Simulation summary

* tetragonal Nb2MnCu9 [P4/mmm]: DFT (PBEsol) (remark: not the ground state; without LO-TO splitting) highest phonon wavenumber at q = 0 (without LO–TO splitting) 232 cm^-1
* orthorhombic SiSe2: r²SCAN+D3(BJ) (remark: without LO-TO splitting) highest phonon wavenumber at q = 0 (without LO–TO splitting) 508 cm^-1; vs experiment: highest zone-centre phonon 515 cm⁻¹ (bulk chain structure of edge-sharing tetrahedra, Raman)
* tetragonal Cu2RhCo4Ni [P4/mmm]: rVV10 (remark: without LO-TO splitting) highest phonon wavenumber at q = 0 (without LO–TO splitting) 266 cm^-1
* monoclinic Hf3TiRh4Ge4 [Pm]: PET-OMat-S (machine-learned potential) (remark: without LO-TO splitting) highest phonon wavenumber at q = 0 (without LO–TO splitting) 264 cm^-1
* C5F3BrOS [P21/c]: rVV10 (remark: doubtful: it relaxed to a cell whose proportions differ from the given one's by over 8%; without LO-TO splitting) highest phonon wavenumber at q = 0 (without LO–TO splitting) 1742 cm^-1
* hexagonal Sc3AuGa3Ge2 [P-62m]: MACE-MPA-0 (machine-learned potential) (remark: without LO-TO splitting) highest phonon wavenumber at q = 0 (without LO–TO splitting) 222 cm^-1
* tetragonal SrAuGe3 [I4mm]: DFT (PBEsol) (remark: without LO-TO splitting) highest phonon wavenumber at q = 0 (without LO–TO splitting) 220 cm^-1
* tetragonal CaTiO3 [I4/mcm]: r2SCAN meta-GGA (remark: without LO-TO splitting) highest phonon wavenumber at q = 0 (without LO–TO splitting) 843 cm^-1